Simulation summary

crystal	space group	case	functional	remark	highest-frequency Γ mode without LO–TO splitting [1/cm]	measured
Cd1 Se2 Zn1	P3m1	-	LDA	without LO-TO splitting	225	-
Ba2 Br2 O1	Ibam	-	LDA	without LO-TO splitting	419	-
Ag3 S2 Se1	P4/mmm	-	MACE-MPA-0 (machine-learned potential)	without LO-TO splitting	182	-
Au1 In1 Sb2	P4̄m2	-	LDA	without LO-TO splitting	182	-
In1 N1	-	-	LDA	without LO-TO splitting	582	In1 N1 (F-43m): highest zone-centre phonon 457 cm⁻¹ (film, Raman scattering)
Hf3 Nb1 O8	Pm3̄m	-	MACE-MPA-0 (machine-learned potential)	without LO-TO splitting	664	-
Ge2 Si1 Sn1	P4̄m2	uniaxial strain ∥ [001]: +3.6%	PET-MAD-S 1.6 (machine-learned potential)	without LO-TO splitting	376	-
CsLiTe2	P63/mmc	at 1.5 GPa	r2SCAN	without LO-TO splitting	210	-
Ag1 La1 O2	R3̄m	-	PBEsol	without LO-TO splitting	580	-
Mo1 Se4 W1	P6̄m2	biaxially strained by +1.6% in the (0001) plane, cell otherwise fixed	rev-vdW-DF2	without LO-TO splitting	338	-
Hg1 S2 Zn1	P3m1	-	LDA	without LO-TO splitting	338	-
PbGeC2	P-4m2	+2% uniaxial strain along [110]	PBE	without LO-TO splitting	604	-
CaTiO3	P4mm	-	r²SCAN+D3(BJ)-ATM	without LO-TO splitting	660	-
cubic HfH₂	-	-	PBE	without LO-TO splitting	1259	-
Br1 Cl2 Cu3	I4/mmm	-	GFN1-xTB (tight binding)	without LO-TO splitting	230	-
tetragonal HfO₂	-	at 8 gigapascals	PBEsol	without LO-TO splitting	698	HfO2 (P21/c) at ambient pressure: highest zone-centre phonon 773 cm⁻¹ (Raman scattering)
H1 O1 Rb1	Cmcm	(001) plane strained biaxially by -2%	PET-OMat-S+D3(BJ) (machine-learned potential)	without LO-TO splitting	3736	-
Co2 Mn1	P3̄m1	at 5 gigapascals	PW91	without LO-TO splitting	310	-
rock salt CaTe	Fm3̄m	+2% axial strain along [001] at fixed cross-section	PBEsol	without LO-TO splitting	163	-
Th3Si2	P4/mbm	+1% biaxial strain in the (100) plane	SevenNet-l3i5 (machine-learned potential)	without LO-TO splitting	302	-
Ge1 Ni1	Pm3̄m	-	r2SCAN	without LO-TO splitting	140	-
Ge1 Ru4 Si3	R3	(112̄0) plane strained biaxially by +2.4%	PBEsol	without LO-TO splitting	434	-
Hf1 Si8 Ti7	Cm	-	PET-OMat-S (machine-learned potential)	without LO-TO splitting	456	-
ZnSe	P6222	-	PBE+D3	without LO-TO splitting	248	ZnSe (zincblende, F-43m): highest zone-centre phonon 207 cm⁻¹ (Raman scattering)